DFT results

Within PET-OMat-S (machine-learned potential), gamma''-NbNi3 (-0.5% uniaxial strain along [110]) is found to have a cell volume per atom of 12.4 Å^3/atom. As measured, unstrained NbNi3 (I4/mmm) has a volume of 12.14 Å³/atom (diffraction).

Within SevenNet-l3i5+D3(BJ) (machine-learned potential), AgHgO4P (space group No. 7) (remark: doubtful: it relaxed to a cell whose proportions differ from the given one's by over 8%) is found to have a cell volume per atom of 15.1 Å^3/atom.

Within HSE06, Ba2Ca4Mg3Sr3 (space group No. 12) is found to have a cell volume per atom of 44.4 Å^3/atom.

cubic diamond (carbon) was studied in PBEsol, where its cell volume per atom equals 5.6 Å^3/atom. Measurements on it find a volume of 5.67 Å³/atom (293 K, diffraction).